First-principles data

Crystal  Symmetry  System  Functional  Remark  Result  observed
Zr-V-Al compound Zr2VAl3  R-3m  -  DFT-r2SCAN  -  formation enthalpy -0.53 eV atom⁻¹  -
NaLi3Ga4Te8 (sodium lithium gallium telluride)  P-4  -  DFT-HSE06  -  magnetic moment per atom 0.00 μ_B/atom  -
RbLi3TiS4 (rubidium lithium titanium sulfide)  P-1  -  HSEsol  -  calculated direct band gap 3.55 eV; bandgap calculated with spin–orbit coupling (SOC) 3.42 eV; ρ_calc 2.43 g/cm³; ΔE vs. competing phases 13 meV atom⁻¹  -
GaNbWO6  P-421m  -  DFT-r2SCAN  -  volume 10.9 Å3/atom  -
Cu3Ge (copper germanide)  P63/mmc  -  DFT-r2SCAN  -  magnetic moment per atom 0.00 μ_B/atom  -
Ag3VO4  Pnma  no spin  DFT-r2SCAN  -  ρ_calc 6.03 g/cm³  -
Fe-Co-Pt compound FeCoPt2  I4/mmm  -  DFT-r2SCAN  -  magnetization μ_0M (r2SCAN) 1.27 T; self-consistent anisotropy field Ba at the r2SCAN level 20.2 T; theoretical maximum BH product from self-consistent r2SCAN calculations 321 kJ/m³; dimensionless magnetic hardness calculated self-consistently with r²SCAN 2.82  -
Zn2MnSnO6 (zinc manganese tin oxide)  P1  -  r2SCAN+U+rVV10  -  volume 10.9 Å3/atom  -
Mg2AsN3  Cmc21  -  GW (G0W0@r2SCAN)  -  calculated E_gap 4.72 eV  -
BeAl2Sn2N4 (beryllium aluminum tin nitride)  P21  -  r2SCAN+rVV10  -  volume 12.8 Å3/atom  -
Zn3PtO5  P-1  -  DFT-r2SCAN  -  formation enthalpy -1.17 eV atom⁻¹  -
FeGaMoO6  P-6m2  -  r2SCAN+U  -  shear modulus G 34 GPa; modulus of elasticity 92 GPa  -
Cu2TiO5 (copper titanium oxide)  P21/m  -  DFT-r2SCAN  -  volume 10.3 Å3/atom  -
SiCN2  Pmn21  (111) surface plane  DFT-r2SCAN  may be polar  surface energy 0.98 J/m2  -
IrSi  P213  (410) surface  DFT-r2SCAN  -  work function Φ 4.91 eV  IrSi (Pnma): work function = 5.08 eV (photoemission in UHV)
PtTi2Te4 (platinum titanium telluride)  R-3m  -  r2SCAN+rVV10  -  volume 25.7 Å3/atom  -
SiAs2S5  P2/c  -  r2SCAN+rVV10  -  volume 26.2 Å3/atom  -
Co-Au compound Co3Au  P-3  -  DFT-r2SCAN  -  volume 12.6 Å3/atom  -
TlGaO3  P63/mmc  -  DFT-r2SCAN  with spin-orbit coupling  ΔE vs. competing phases 31 meV atom⁻¹  -
AgSiTe2  Pc  -  r2SCAN+rVV10  -  volume 29.4 Å3/atom  -
Ag2CuPO4  P21/m  -  r2SCAN+rVV10  -  calculated direct band gap 0.78 eV  -
InZrSbO6  P-31c  -  r2SCAN+rVV10  -  ρ_calc 6.43 g/cm³; ΔE vs. competing phases 85 meV atom⁻¹; E_coh per atom 5.54 eV atom⁻¹  -
Co-Ni-Pd compound Co4Ni3Pd  Amm2  -  DFT-r2SCAN  -  magnetic moment per atom 1.30 μ_B/atom  -
Zr2CN  R-3m  -  DFT-r2SCAN  -  volume 12.6 Å3/atom  -
FeF3 (iron fluoride)  P42/mnm  -  r2SCAN+U  -  shear modulus G 21 GPa; modulus of elasticity 55 GPa  -
Co2ZnSi (cobalt zinc silicide)  P4/mmm  -  DFT-r2SCAN  -  formation enthalpy -0.27 eV atom⁻¹  -
Ni2ZrSn  Fm-3m  compare: mixture  DFT (LDA)  -  DFT-LDA bandgap Eg 0.00 eV  band gap = 0 eV (Heusler, a metal, no gap)
RaOs2O6  P212121  -  DFT-r2SCAN  -  highest magnetic moment on any atom 1.14 μB; μ_0M_s 0.00 T  -
Bi4O5S  P2/c  -  r2SCAN+rVV10  -  volume 17.3 Å3/atom  -
Mn3As2  C2/m  -  r2SCAN+rVV10  -  highest magnetic moment on any atom 4.09 μB; μ_0M_s 0.00 T; Fermi-level spin polarization magnitude 0.00 %; ferromagnetic stabilization energy relative to the lowest competing magnetic order -230.6 meV per magnetic atom  -
Fe-Ga-Al compound FeGa2Al  P42/mnm  -  DFT-r2SCAN  -  ρ_calc 5.98 g/cm³; ΔE vs. competing phases 34 meV atom⁻¹; E_coh per atom 3.60 eV atom⁻¹  -
Th2FeC2 (thorium iron carbide)  I4/mmm  -  DFT-r2SCAN  -  magnetic moment per atom 0.00 μ_B/atom  -